1T-PtS2 (space group P-3m1), +3% biaxial strain in the (10-10) plane
functional: HSE06+D3
mean atomic volume: 19.3 Å^3/atom
lab value: unstrained PtS2 (P-3m1): volume 18.26 Å³/atom (diffraction)

TiHfN (space group P4/nmm)
functional: PBEsol
E_form: -1.32 eV atom⁻¹